* delta-Y2S3: BEEF-vdW formation energy -2.15 eV per atom [experimental value: formation enthalpy = -1180 kJ/mol (298 K)]
* Cr (Im-3m): r2SCAN0 isotropic shear modulus 100 GPa, isotropic Young's modulus 216 GPa, isotropic Poisson's ratio 0.0748, elastic constant C11 216 GPa, elastic constant C12 18.6 GPa, elastic constant C13 18.6 GPa [experimental value: shear modulus = 115.3 GPa (bcc), Young's modulus = 279 GPa (bcc), Poisson's ratio = 0.21 (isotropic), C11 = 348 GPa (bcc), C12 = 67.8 GPa (single crystal, 300 K)]
* rock-salt BaO (Fm-3m), on the r2SCAN structure: PBEsol (remark: on the structure from r²SCAN, of the electrons alone, at long wavelengths) refractive index 2.06, birefringence 0.000 [experimental value: refractive index = 1.98 (rock-salt, at 589 nm)]
* tetragonal Mn3Ta2O8 (I4_1/a, No. 88): HSE06+D3 (remark: D3 may have made this false) lattice constant a 11.157 Å, lattice constant c 9.738 Å [experimental value: a = 11.213, c = 9.772 Å (100 K, diffraction)]
* pyrochlore Yb2Ti2O7: revPBE+D3 net magnetic moment 0.18 μB per atom
* orthorhombic Ba2TiGe2O8 (Cmm2, No. 35): PBEsol formation energy -2.53 eV per atom
* L21 Ni2VGa: BEEF-vdW lattice constant a 5.830 Å [experimental value: a = 5.806 Å (diffraction)]
* monoclinic CsBa2SnS4Cl (P2_1/c, No. 14): r2SCANh lattice constant a 10.026 Å, lattice constant b 8.893 Å, lattice constant c 12.668 Å, cell angle β 90.88 degrees
* parascandolaite (KMgF3): revPBE+D3 formation energy -3.29 eV per atom
* cubic Ru3Sn7 (Im-3m, No. 229): LAK volume 21.8 Å³ per atom [experimental value: volume = 20.46 Å³/atom (293 K, diffraction)]
* C15 LaRu2: optB86b-vdW spin moment of La 0.00 μB, spin moment of Ru 0.00 μB
* ilmenite (FeTiO3): HSE06 bulk modulus 186 GPa [experimental value: bulk modulus = 177 GPa (ilmenite, isothermal, K' fixed at 4, high-pressure X-ray diffraction)]
* hexagonal EuIn2As2 (P6_3/mmc, No. 194): r2SCAN computed band gap 0.00 eV [experimental value: EuIn2As2 (P63/mmc): band gap = 0.1 eV (doped, infrared interband onset)]
* orthorhombic Dy4GaSbS9 (Aea2, No. 41): revPBE lattice constant a 13.638 Å, lattice constant b 14.023 Å, lattice constant c 14.362 Å [experimental value: a = 13.476, b = 13.81, c = 14.011 Å (293 K, diffraction, on the paper's own axes)]
* hexagonal LuCo3B2 (P6/mmm, No. 191): r2SCAN+D3 spin moment of Co 0.56 μB
* rock-salt ThC (Fm-3m): rev-vdW-DF2 volume 18.9 Å³ per atom